DFT results

We ran DFT-PBE on rocksalt ZnTe (Fm-3m) (remark: without LO-TO splitting) and found that its highest Γ-point phonon frequency is 62 cm⁻¹. Experiment gives ZnTe (F-43m) a highest zone-centre phonon of 176.8 cm⁻¹ (inelastic neutron scattering at room temperature). We ran PET-OMat-S+D3(BJ) (machine-learned potential) on rhombohedral silver bismuth oxide (AgBiO2) (R-3m) (remark: without LO-TO splitting) and found that its highest Γ-point phonon frequency is 553 cm⁻¹. When tetragonal ordered Sn0.5Ge0.5C3 (P-42m) is calculated with PET-OMat-S (machine-learned potential) (remark: without LO-TO splitting), the highest Γ-point phonon frequency is 951 cm⁻¹. When rhombohedral aluminum sulfide (Al2S3) (R-3c) is calculated with DFT-PBE (remark: without LO-TO splitting), the highest Γ-point phonon frequency is 396 cm⁻¹.